First-principles data

At the PET-OMAD, harmonic, on a structure that the potential relaxed and DFT didn't level, Cu2SnS3 in Cc (remark: without LO-TO splitting) shows an ω_max(Γ) of 342 cm^-1. Measurements on NaI (Fm-3m) find a highest zone-centre phonon of 115 cm⁻¹ (film, far-infrared transmission). At the AM05 level, NaI in Fm-3m (remark: without LO-TO splitting) shows an ω_max(Γ) of 103 cm^-1. In experiments on ZnTe (F-43m), the highest zone-centre phonon is 177 cm⁻¹ (zinc blende, single crystal, 300 K, off-resonance Raman). At the optB86b-vdW level, zinc-blende ZnTe (remark: without LO-TO splitting) shows an ω_max(Γ) of 175 cm^-1. Experiment gives Li2IrO3 (C2/m) a highest zone-centre phonon of 640 cm⁻¹ (powder, micro-Raman). According to r²SCAN, alpha-Li2IrO3 in C2/m (remark: without LO-TO splitting) has an ω_max(Γ) of 625 cm^-1. At the vdW-DF2 level, pyrochlore Y2Ti2O7 (remark: without LO-TO splitting) shows an ω_max(Γ) of 730 cm^-1. Experimentally, HgTe (zinc blende, F-43m) has a highest zone-centre phonon of 116 cm⁻¹ (film, 1.5 K, resonant Raman scattering). According to revPBE+D3, coloradoite (HgTe) (remark: without LO-TO splitting) has an ω_max(Γ) of 112 cm^-1. Experimentally, YVO4 (I41/amd) has a highest zone-centre phonon of 891 cm⁻¹ (powder, FT-Raman). According to LDA, wakefieldite (YVO4) (remark: without LO-TO splitting) has an ω_max(Γ) of 921 cm^-1. At the BLYP level, V2GeC in P63/mmc (remark: without LO-TO splitting) shows an ω_max(Γ) of 624 cm^-1. At the r2SCAN+D3 level, Cs2SnI6 double perovskite (remark: without LO-TO splitting) shows an ω_max(Γ) of 161 cm^-1. At the revPBE level, tetragonal BiOCl (remark: it relaxed far from the starting structure; without LO-TO splitting) shows an ω_max(Γ) of 484 cm^-1. Measurements on Bi2Te3 (R-3m) find a highest zone-centre phonon of 137.6 cm⁻¹ (4 K, Raman scattering). According to rev-vdW-DF2, rhombohedral Bi2Te3 in R-3m (remark: without LO-TO splitting) has an ω_max(Γ) of 137 cm^-1. As measured, SiC (F-43m) has a highest zone-centre phonon of 797.5 cm⁻¹ (3C (zinc blende), 292 K, FTIR reflectance). At the PBEsol level, 3C-SiC in F-43m (remark: without LO-TO splitting) shows an ω_max(Γ) of 787 cm^-1.